Computed values

1. AlCdCuS3 [Cm]: r²SCAN (remark: doubtful) hole effective mass (harmonic mean over directions) 1.023 m_e
2. ordered In0.2Ga0.4Al0.4P [I-4m2]: GGA-PBEsol hole effective mass (harmonic mean over directions) 0.266 m_e, Voigt–Reuss–Hill shear modulus 44.87 GPa, Hill-averaged Young's modulus 113.8 GPa, elastic stiffness constant C11 150.2 GPa, elastic stiffness constant C12 32.99 GPa
3. ordered AuGaSe1.5S0.5 [Cm]: TASK hole effective mass (harmonic mean over directions) 0.518 m_e
4. Cs2NaRhCl6 [P-3m1]: HSE (remark: doubtful) hole effective mass (harmonic mean over directions) 3.686 m_e
5. Mg6CdO7 [I4/mmm]: r²SCAN hole effective mass (harmonic mean over directions) 0.629 m_e
6. CsLiSe [P4/nmm]: mTASK (remark: doubtful) hole effective mass (harmonic mean over directions) 1.266 m_e
7. ordered Mg0.5Zn0.25Cd0.25Te [I-4]: GGA-PBEsol hole effective mass (harmonic mean over directions) 0.289 m_e, Voigt–Reuss–Hill shear modulus 14.36 GPa, Hill-averaged Young's modulus 38.52 GPa, elastic stiffness constant C11 52.46 GPa, elastic stiffness constant C12 34.30 GPa
8. ordered InSiTe0.5S2.5 [Cm]: rVV10 hole effective mass (harmonic mean over directions) 0.766 m_e, Voigt–Reuss–Hill shear modulus 16.46 GPa, Hill-averaged Young's modulus 42.31 GPa, maximum phonon frequency at Γ (simulation cell) 535.5 cm-1, E_mix (ref. InSiTe3 and InSiS3, both P-31m) 11.67 meV per atom, VRH Poisson's ratio 0.286
9. Se3Y2 [R-3c]: GGA-PBEsol hole effective mass (harmonic mean over directions) 0.417 m_e, Voigt–Reuss–Hill shear modulus 20.10 GPa, Hill-averaged Young's modulus 54.60 GPa, elastic stiffness constant C11 89.56 GPa, elastic stiffness constant C12 56.78 GPa
10. MnCr2S4 [P-1]: r²SCAN (remark: doubtful) hole effective mass (harmonic mean over directions) 1.131 m_e, Voigt–Reuss–Hill shear modulus 44.08 GPa, Hill-averaged Young's modulus 110.1 GPa, maximum phonon frequency at Γ (simulation cell) 366.1 cm-1, highest spin moment of any atom 4.333 μB, VRH Poisson's ratio 0.248; vs expt.: MnCr2S4 (Fd-3m): ordered moment 4.7 μB (for Mn, at 4.2 K, by neutron diffraction)
11. Mg7Se3Te4 [R3m]: GGA-PBEsol hole effective mass (harmonic mean over directions) 0.529 m_e
12. Au3BrSe3Te [R3m]: r²SCAN hole effective mass (harmonic mean over directions) 1.019 m_e
13. InBiS2 [R3m]: r²SCAN hole effective mass (harmonic mean over directions) 1.081 m_e, Voigt–Reuss–Hill shear modulus 12.32 GPa, Hill-averaged Young's modulus 31.53 GPa, elastic stiffness constant C11 60.57 GPa, elastic stiffness constant C12 22.57 GPa
14. BaZrSi2O7 [C2]: BLYP (remark: doubtful) hole effective mass (harmonic mean over directions) 3.493 m_e
15. F6MgSn [Fm-3m]: r²SCAN (remark: doubtful) hole effective mass (harmonic mean over directions) 2.836 m_e
16. CuNa5Sb2 [R-3m]: DFT-LDA hole effective mass (harmonic mean over directions) 0.404 m_e